1. cesium tin iodide [Pnma, No. 62], r2SCAN+rVV10 optimized structure: an optimally tuned hybrid with spin-orbit coupling (remark: it relaxed far from the starting structure) calculated VBM–CBM gap 1.14 eV
2. rocksalt lead telluride: BLYP calculated direct band gap 1.00 eV; vs measured: smallest direct gap 0.32 eV (rocksalt, 300 K, direct)
3. TlAsS2 [P21/c], on the r2SCAN+rVV10 structure: HISS calculated VBM–CBM gap 2.40 eV; vs measured: band gap 1.8 eV (lorandite)
4. bismuth silicon oxide [I23, No. 197]: DFT (r2SCAN) a 10.151 Å; vs measured: a = 10.103 Å (single crystal)
5. beta-FeB [Pnma]: PBE0 magnetic moment 1.44 Bohr magnetons per atom; vs measured: saturation moment per atom 0.56 μB (FeB type, bulk magnetic measurements)
6. orpiment (arsenic trisulfide): SCAN compressional wave velocity vp 2.94 km s⁻¹, transverse sound velocity 1.69 km s⁻¹, TD 164 K; vs measured: As2S3 (amorphous): longitudinal speed of sound 2.58 km/s (290 K), transverse speed of sound 1.49 km/s (290 K), Debye temperature 171 K (from elastic constants, sound velocities)
7. zinc telluride [F-43m, No. 216]: HSE06, corrected for spin-orbit coupling calculated VBM–CBM gap 1.84 eV; vs measured: band gap 2.2 eV (sphalerite)
8. MoPt2-type Pt2V [Immm, No. 71]: PBE0 local spin moment on V 1.66 μB
9. alpha-cadmium phosphide [P4_2/nmc, No. 137]: r2SCANh formation energy -0.17 eV atom⁻¹; vs measured: formation enthalpy -27.4 kcal/mol, or -0.238 eV/atom (298 K)
10. titanium silicon carbide [P6_3/mmc, No. 194]: hybrid DFT (HSE06) stiffness matrix element C33 397 GPa, stiffness matrix element C44 170 GPa, stiffness matrix element C66 155 GPa
11. Ta2Sn2O7 [Fd-3m, No. 227], with r2SCAN cell and atomic positions: QSGW calculated direct band gap 3.38 eV
12. Ba4NaSb3O12 [Im-3m, No. 229]: r2SCAN+rVV10, corrected for spin-orbit coupling formation energy -2.45 eV atom⁻¹
13. N6H24Sb4S3O12F12 [P3, No. 143]: revPBE+D3 average volume per atom 10.6 Å^3/atom
14. sodium trititanate [P2_1/m, No. 11], with r2SCAN cell and atomic positions: RPA energy required to separate the solid into free neutral atoms 5.69 eV atom⁻¹
15. MnKCs2F6 [Fm-3m, No. 225]: SCAN average volume per atom 18.2 Å^3/atom
16. B2 HfCo [Pm-3m]: DFT (r2SCAN) formation energy -0.43 eV atom⁻¹; vs measured: formation enthalpy -85.6 kJ/mol (298 K, direct synthesis calorimetry)
17. Heusler AlZrNi2: revPBE formation energy -0.60 eV atom⁻¹
18. Nb3Se5Cl7 [P2_1/m, No. 11], r2SCAN+rVV10 optimized structure: HSE06 with spin-orbit coupling calculated direct band gap 2.03 eV; vs measured: band gap 1.49 eV (monoclinic, 300 K)
19. rocksalt yttrium antimonide [Fm-3m, No. 225]: optB86b-vdW formation energy -1.23 eV atom⁻¹; vs measured: formation enthalpy -249.3 kJ/mol (powder, high-temperature direct synthesis calorimetry)
20. chalcopyrite AgGaSe2 [I-42d]: DFT (PBE) average volume per atom 25.7 Å^3/atom; vs measured: volume 24.42 Å³/atom (diffraction)
21. cubic SrTiO3 [Pm-3m]: PBE+D3 high-frequency dielectric constant ε∞ 6.25; vs measured: electronic permittivity 6.1 (from refractive index squared)
22. calcium metavanadate [C2/m, No. 12]: DFT (r2SCAN) formation energy -2.83 eV atom⁻¹; vs measured: formation enthalpy -2329.3 kJ/mol (single crystal, 298 K)
23. rock-salt NbC [Fm-3m]: rVV10 formation energy -0.47 eV atom⁻¹; vs measured: formation enthalpy -138 kJ/mol (298 K)
24. pyrite FeS2 [Pa-3]: hybrid DFT (HSE06) high-frequency dielectric constant ε∞ 9.58; vs measured: electronic permittivity 21.32 (infrared reflectivity oscillator fit)